When CaGa2Mg [Fm-3m] is calculated with MS0, the heat of formation is -0.31 eV atom⁻¹.
We ran BEEF-vdW on CoMg4NiO6 [C2/m] (remark: doubtful: it includes the strain energy of another functional's geometry) and found that its heat of formation is -2.08 eV atom⁻¹.
When GaGeLa2 [Fm-3m] is calculated with HSE06, the heat of formation is -0.65 eV atom⁻¹.
When BeBi2CsK3 [R3m] is calculated with HSE06, the heat of formation is -0.33 eV atom⁻¹.
We ran r2SCAN+SOC on Mo2P4TaZr [Pmm2] and found that its heat of formation is -0.92 eV atom⁻¹.
We ran LDA on ordered MnFe2Al0.5In2.5 [I4/mmm] (remark: doubtful: it includes the strain energy of another functional's geometry) and found that its heat of formation is 0.24 eV atom⁻¹.
We ran SCAN on PRu2Si [P4/mmm] and found that its heat of formation is -0.43 eV atom⁻¹.
We ran SCAN+rVV10 on F2O6P2Te [P-3] and found that its heat of formation is -2.16 eV atom⁻¹.
When I5In4Rb [I4/m] is calculated with r2SCAN+rVV10, the heat of formation is -0.91 eV atom⁻¹.
We ran PBEsol on Au2PtZn3 [P4/mmm] and found that its heat of formation is -0.33 eV atom⁻¹.
When Ca2CuNRh [P4/mmm] is calculated with LDA, the heat of formation is -0.58 eV atom⁻¹.
When Ba5SrS2Se4 [C2/m] is calculated with SevenNet-l3i5 (machine-learned potential), the heat of formation is -2.07 eV atom⁻¹.
When Ca3Nb2O8 [C2/m] is calculated with MACE-MPA-0 (machine-learned potential), the heat of formation is -3.05 eV atom⁻¹.
When Zn4SSe3 [P-4m2] is calculated with PBEsol, the heat of formation is -0.70 eV atom⁻¹.
We ran WC on Al2AsInP2 [I-4m2] and found that its heat of formation is -0.42 eV atom⁻¹.
We ran r²SCAN on Mo3IrPt2 [P4/mmm] and found that its heat of formation is -0.30 eV atom⁻¹.
When CrFe6Mo2Si3 [Immm] is calculated with OFR2 (remark: doubtful: it includes the strain energy of another functional's geometry), the heat of formation is -0.18 eV atom⁻¹.
We ran WC on GeIKO6 [P312] and found that its heat of formation is -1.01 eV atom⁻¹.
We ran SevenNet-l3i5 (machine-learned potential) on ordered ZrAgAl0.25Ga0.75 [Imm2] and found that its heat of formation is -0.35 eV atom⁻¹.
We ran r²SCAN on Ga2STe2 [Imm2] and found that its heat of formation is -0.52 eV atom⁻¹.
We ran PBEsol on In3BP3As [R3m] and found that its heat of formation is 0.08 eV atom⁻¹.
We ran PBEsol on AgBa2F8La [I4/mmm] and found that its heat of formation is -3.45 eV atom⁻¹.
When Ca2CdSr [P4mm] is calculated with r2SCAN+SOC, the heat of formation is -0.18 eV atom⁻¹.
When Ag3Al6Cu [P-3m1] is calculated with SevenNet-l3i5 (machine-learned potential), the heat of formation is -0.06 eV atom⁻¹.
When Al3MgSr [I-4m2] is calculated with PET-MAD-S 1.6 (machine-learned potential), the heat of formation is -0.21 eV atom⁻¹.
We ran PBEsol on La2Cr4SiGe3C2 [I4mm] and found that its heat of formation is -0.45 eV atom⁻¹.
When Mg2Zn4SeS4Te [P3] is calculated with PBEsol, the heat of formation is -0.90 eV atom⁻¹.
We ran PET-OMat-S (machine-learned potential) on Cu2GeSeTe2 [Cmc21] and found that its heat of formation is -0.13 eV atom⁻¹.
We ran LDA on Ge3IrSr [I4mm] and found that its heat of formation is -0.61 eV atom⁻¹.
We ran SevenNet-l3i5 (machine-learned potential) on AlCaPdSi2 [I-4m2] and found that its heat of formation is -0.62 eV atom⁻¹.
We ran r²SCAN on Ag3Cu [P4/mmm] and found that its heat of formation is 0.06 eV atom⁻¹.
When N2OSi2 [Cmc21] is calculated with BLYP (remark: doubtful: it includes the strain energy of another functional's geometry), the heat of formation is -1.61 eV atom⁻¹. When N2OSi2 (Cmc21) is measured, the formation enthalpy is -888 kJ/mol (powder, 298.15 K, Knudsen-cell mass spectrometry).